First-principles data

NaY2AgSe4 (P2/m), neutral Ag-on-Y antisite (site 1 of 2), 32-atom cell by DFT (LDA) => calculated widest DOS gap near the Fermi level E$_F$ 1.038 eV, calculated gap between the highest occupied and lowest unoccupied levels 0.000 eV
BeLa$_3$AlS$_7$ (No. 173) by hybrid DFT (HSE06) => calculated widest DOS gap near the Fermi level E$_F$ 3.049 eV, calculated gap between the highest occupied and lowest unoccupied levels 3.049 eV
Na$_{10}$Pd$_5$S$_9$O (No. 1), intermediate defect pair by DFT-PBEsol => calculated widest DOS gap near the Fermi level E$_F$ 0.940 eV, calculated gap between the highest occupied and lowest unoccupied levels 0.940 eV
KScTl$_2$I$_6$ (No. 146), substitutional chlorine impurity at the iodine site (ClI) (site 1 of 2), 1 of 18 replaced by HISS => calculated widest DOS gap near the Fermi level E$_F$ 3.750 eV, calculated gap between the highest occupied and lowest unoccupied levels 3.750 eV
ordered CdS$_{0.5}$Se$_{0.5}$ (No. 122), neutral interstitial helium atom ($\mathrm{He_{i}}$), 40-atom supercell by hybrid DFT (HSE06) => calculated widest DOS gap near the Fermi level E$_F$ 1.801 eV, calculated gap between the highest occupied and lowest unoccupied levels 1.801 eV
InGa$_4$Al$_3$N$_8$ (No. 6), neutral vacant gallium site (VGa) (site 4 of 4), 64-atom supercell by hybrid DFT (HSE06) => calculated widest DOS gap near the Fermi level E$_F$ 1.458 eV, calculated gap between the highest occupied and lowest unoccupied levels 1.458 eV, net μ$_{spin}$ per cell 3 μ_B, largest atomic spin magnetic moment 0.684 μ_B
Cs$_2$CdS$_2$ (No. 72), neutral vacant cadmium site (VCd), 50-atom supercell by hybrid DFT (HSE06) => calculated widest DOS gap near the Fermi level E$_F$ 2.878 eV, calculated gap between the highest occupied and lowest unoccupied levels 0.398 eV, net μ$_{spin}$ per cell 2 μ_B, largest atomic spin magnetic moment 0.359 μ_B
CuRhSnSe4 (Imma) by TPSSh => calculated widest DOS gap near the Fermi level E$_F$ 0.747 eV, calculated gap between the highest occupied and lowest unoccupied levels 0.747 eV
LiBrF$_4$ (No. 82), neutral vacant fluorine site (VF), 48-atom supercell by RS-DDH => calculated widest DOS gap near the Fermi level E$_F$ 5.384 eV, calculated gap between the highest occupied and lowest unoccupied levels 5.384 eV, net μ$_{spin}$ per cell 1 μ_B, largest atomic spin magnetic moment 0.357 μ_B
Cs$_3$CoCl$_5$ (No. 140), substitutional bromine impurity at the chlorine site (BrCl) (next to 1 Co), 1 of 20 replaced by r²SCANh => calculated widest DOS gap near the Fermi level E$_F$ 3.793 eV, calculated gap between the highest occupied and lowest unoccupied levels 3.793 eV, net μ$_{spin}$ per cell 12 μ_B, largest atomic spin magnetic moment 2.640 μ_B
YAgZrS$_4$ (No. 74) by AM05 => calculated widest DOS gap near the Fermi level E$_F$ 0.541 eV, calculated gap between the highest occupied and lowest unoccupied levels 0.541 eV
H2CuFe2As2O10 (P-1), Sn substituting for As, 1 in 4 by r²SCAN+rVV10 (remark: not the ground state) => calculated widest DOS gap near the Fermi level E$_F$ 0.434 eV, calculated gap between the highest occupied and lowest unoccupied levels 0.254 eV
InAlPSb (Pmm2), Cd substituting for In (site 3 of 3), 1 in 6 by DFT (r2SCAN) => calculated widest DOS gap near the Fermi level E$_F$ 0.393 eV, calculated gap between the highest occupied and lowest unoccupied levels 0.000 eV
chalcopyrite-type ZnGeP$_2$, substitutional cobalt impurity at the germanium site (CoGe), 1 of 8 replaced by hybrid DFT (HSE06) (remark: doubtful) => calculated widest DOS gap near the Fermi level E$_F$ 0.593 eV; vs experiment: undoped ZnGeP2 (I-42d): band gap = 2.0 eV (single crystal, absorption edge and electroreflectance)
SnGeSi$_4$N$_8$ (No. 82) by GFN1-xTB (tight binding) => calculated widest DOS gap near the Fermi level E$_F$ 2.430 eV, calculated gap between the highest occupied and lowest unoccupied levels 2.430 eV
ScGe$_2$TaO$_8$ (No. 82), substitutional tungsten impurity at the tantalum site (WTa), 1 of 4 replaced by PBEsol0 => calculated widest DOS gap near the Fermi level E$_F$ 3.450 eV, calculated gap between the highest occupied and lowest unoccupied levels 3.450 eV, net μ$_{spin}$ per cell 1 μ_B, largest atomic spin magnetic moment 0.595 μ_B